First-principles data

Compound, Space group, Case, Theory, Average volume per atom [Å3/atom], expt.
KCdSbBr₃Cl₃, P1, -, PET-OMAD-S (machine-learned potential), 32.5, -
phi-AgIn₂, I4/mcm, at 0.5 GPa, DFT-r2SCAN, 22.3, AgIn2 (I4/mcm) at ambient pressure: volume = 22.17 Å³/atom (diffraction)
CrB-type niobium monoboride, -, under biaxial strain of -0.8% in the (001) plane, DFT-PBEsol, 11.1, unstrained NbB (Cmcm): volume = 11.39 Å³/atom (diffraction)
cinnabar-type CdTe, P3121, +1% uniaxial strain along [1-100], DFT-r2SCAN, 31.6, unstrained CdTe (F-43m): volume = 34.01 Å³/atom (diffraction)
ZrNbC, P6̄2m, -, PET-OMat-S (machine-learned potential), 14.4, -
WAl, Fd3̄m, -, r2SCAN+D3(BJ)-ATM, 14.9, -
IrCoCuAl, F4̄3m, -, PET-OMat-S (machine-learned potential), 12.7, -
Sc₂CuIn, P4/mmm, at 1 GPa, r2SCAN-L, 19.5, -
Ta3Ir5, Amm2, -, DFT (LDA), 15.0, -
GeSi₃C₃Sn, Pm, -, PET-OMAD-S (machine-learned potential), 13.8, -
ordered Rb₀.₅K₁.₅S, P4̄m2, -, AM05, 34.5, -
YAuSTe, R3̄m, -, DFT (LDA), 23.9, -